First-principles data

In experiments on CdF2 (Fm-3m), the shear modulus is 33 GPa, the Poisson's ratio is 0.36 (fluorite, 295 K, Hill average of single-crystal constants, ultrasonic pulse), the C11 is 182.7 GPa (fluorite, single crystal, 300 K, ultrasonic) and the C12 is 67 GPa (cubic).
Task: estimate the B3LYP result for fluorite CdF2 in Fm-3m, cubic.
Answer: modulus of elasticity in shear (isotropic) 29.7 GPa, aggregate Young's modulus 81.2 GPa, aggregate Poisson's ratio 0.365, elastic modulus C11 176 GPa, elastic modulus C12 62.4 GPa and elastic modulus C13 62.4 GPa

Experimentally, KI (Fm-3m) has a longitudinal speed of sound of 2.496 km/s (NaCl structure, polycrystal, derived from elastic constants and density, VRH average), a transverse speed of sound of 1.371 km/s (NaCl structure, polycrystal, derived from elastic constants and density, VRH average) and a Debye temperature of 132 K (limit as T approaches 0 K).
Q: What does vdW-DF3-opt2 give for KI in Fm-3m?
A: The longitudinal sound speed c_l is 2.67 km/s, the speed of sound (shear) is 1.47 km/s and the Θ_D is 131 K.

Measurements on CaS (Fm-3m) find a highest zone-centre phonon of 229 cm⁻¹ (single crystal, infrared reflection).
Task: estimate the BLYP result for rock-salt CaS in Fm-3m (remark: without LO-TO splitting).
Answer: top zone-centre optical mode 199 cm-1

Q: What does PBE+U give for NaV2O4 in C2/c, monoclinic?
A: The magnetization M is 0.43 μ_B/atom.

In experiments on ZnMn2O4 (I41/amd), the formation enthalpy is -1337 kJ/mol (hetaerolite, 298.15 K).
Task: estimate the optB86b-vdW result for spinel ZnMn2O4.
Answer: E_f -1.77 eV atom⁻¹

As measured, WCl6 (R-3) has a formation enthalpy of -594.13 kJ/mol.
Q: What does BEEF-vdW give for alpha-WCl6?
A: The E_f is -1.01 eV atom⁻¹.

In the lab, HoFeO3 (Pnma) shows a saturation moment per atom of 0.0082 μB (orthoferrite, in a saturating field, weak ferromagnetic moment of canted antiferromagnet).
Q: What does GGA-PBE give for holmium orthoferrite (HoFeO3) (remark: in its own antiferromagnetic order; 4f moments left out)?
A: The magnetization M is 0.00 μ_B/atom.

As measured, InSb (F-43m) has a bulk modulus of 46 GPa (zincblende).
Q: What does HSE06 give for zinc-blende InSb in F-43m?
A: The bulk modulus B_0 is 44 GPa.

When SrIn2As2 (P63/mmc) is measured, a = 4.215, c = 18.067 Å (hexagonal).
Q: What does HSEsol give for SrIn2As2 in P63/mmc?
A: The a is 4.203 angstrom and the cell parameter along the c axis is 18.013 angstrom.

Q: What does LDA give for alpha-As2Te3 in C2/m, monoclinic?
A: The elastic modulus C33 is 58.8 GPa, the elastic modulus C44 is 51.4 GPa and the elastic modulus C66 is 20.8 GPa.

Task: estimate the r2SCAN+D3 result for BaHo2ZnO5 in Pnma, orthorhombic.
Answer: high-frequency dielectric constant 4.22

As measured, Ca2MgSi2O7 (P-421m) has a C11 of 175 GPa (295 K, piezoelectric resonance) and a C13 of 66 GPa (295 K, piezoelectric resonance).
Task: estimate the LDA result for Ca2MgSi2O7 in P-421m, tetragonal.
Answer: modulus of elasticity in shear (isotropic) 39.3 GPa, aggregate Young's modulus 104 GPa, aggregate Poisson's ratio 0.329, elastic modulus C11 158 GPa, elastic modulus C12 96.0 GPa and elastic modulus C13 60.2 GPa